Calculated properties

| compound | symmetry | case | functional | remark | result | expt. |
|---|---|---|---|---|---|---|
| Nb3B4 | C2/m | In at the Nb position (In_Nb) (7-fold site), 1 in 15 | r2SCAN | - | a 4.569 Å; b 14.18 Å; cell parameter along the c axis 3.130 Å; mean distance between the dopant and its 7 nearest neighbours 2.521 Å; atomic volume change ΔΩ/Ω0 0.862 % | - |
| Zn6S2SeTe3 | Cm | - | HSE06 | - | formation energy per atom -0.7 eV atom⁻¹ | - |
| CuAu-type NbIr | - | Na at the Nb position (Na_Nb), 1 in 16 | HSE06 | - | electronic density of states near the Fermi level (within about 0.4 eV) 0.665 states/eV per atom | - |
| Ag2MoO4 | Fd-3m | - | MS2 | doubtful: it includes the strain energy of another functional's geometry | formation energy per atom -1.2 eV atom⁻¹ | formation enthalpy = -838.2 kJ/mol (powder, 298.15 K, solution calorimetry) |
| Ba2In4GeSn3 | P-4m2 | neutral antisite Ge on the In sublattice (Ge_In) (site 1 of 3), 30-atom cell | r2SCAN | - | electronic density of states near the Fermi level (within about 0.4 eV) 0.346 states/eV per atom | - |
| KYIn2I6 | R3 | neutral antisite Y on the In sublattice (Y_In) (site 1 of 2), 30-atom cell | HSE06 | - | average outward movement of the atoms coordinating the defect site -0.414 Å; largest atomic shift in the host crystal 0.757 Å | - |
| Ag7In6 | R-3m | (10-11) surface, 4.8 Å film | r2SCAN | - | E_surf 0.7 J/m2 | - |
| LaPo | Fm-3m | - | PBEsol | - | incompressibility 55 GPa | - |
| LaTaN2O | P21/m | (010) surface, 5.8 Å film | TM | - | electron affinity (EA) 2.0 eV | - |
| SrMo6Se8 | R-3 | - | LDA | - | electronic density of states near the Fermi level (within about 0.4 eV) 0.401 states/eV per atom | - |
| Ti2MnF9 | P-3m1 | - | PBEsol | - | formation energy per atom -3.1 eV atom⁻¹ | - |
| CdHg3S4 | I-42m | - | HSE06 | - | computed largest spacing between adjacent energy levels near the Fermi level 0.800 eV; computed energy gap between occupied and unoccupied states 0.800 eV | - |
| Ta3NbRu12 | Im-3m | - | PET-MAD-S 1.6 (machine-learned potential) | - | mean atomic volume 15 A^3/atom | - |
| (110) In2AsSb surface | I-42d | 8.9 Å film | LDA | - | electron affinity (EA) 4.3 eV | - |
| (001) YScPd surface | Pnma | 16.6 Å film | MACE-MPA-0 (machine-learned potential) | - | E_surf 1.0 J/m2 | - |
| L12 VPd3 | - | Cd at the vanadium position (Cd_V), 1 in 8 | PBEsol | - | electronic density of states near the Fermi level (within about 0.4 eV) 0.923 states/eV per atom; spin polarization near the Fermi level 59.71 %; largest atomic spin magnetic moment 1.359 Bohr magnetons | - |